Computed values

When Mn2AuZn in P4/mmm (strained +1.12% in shear between [001] and [110]) is calculated with PBEsol, the mean distance to the nearest neighbour is 2.638 Å, the shortest distance from Zn to its first shell of neighbours is 2.626 Å and the longest distance from Zn to its first shell of neighbours is 3.188 Å.

When antiperovskite Sc3BIn in Pm-3m is calculated with MACE-MPA-0 (machine-learned potential), the volume is 20.1 Å³/atom. Measurements on Sc3BIn (Pm-3m) find a volume of 18.96 Å³/atom (diffraction).

We ran AM05 on YSc2Al2N5 in R3m (+0.75% biaxial strain in the (10-10) plane) and found that its calculated band gap is 0.15 eV.

We ran PBEsol on Mn2Ni4InGa in R-3m (-1.2% uniaxial strain along [1-100]) and found that its volume is 12.4 Å³/atom.

When InAlPAs in Pmm2 (under 1 GPa) is calculated with PBE (remark: without LO-TO splitting), the highest zone-center phonon frequency is 393 cm-1.

When ordered Sc0.75Al0.25N in P21/m (-1.2% biaxial strain parallel to (001)) is calculated with PET-MAD-S 1.6 (machine-learned potential), the volume is 10.3 Å³/atom.

We ran HSE06@PBE on In3GaSe4 in P3m1 (+1% biaxial strain in the (0001) plane, other dimensions held) and found that its calculated smallest direct gap is 0.729 eV.

We ran PBE on GaSb and found that its formation energy is -0.17 eV/atom. In the lab, GaSb (F-43m) shows a formation enthalpy of -41.8 kJ/mol (298 K).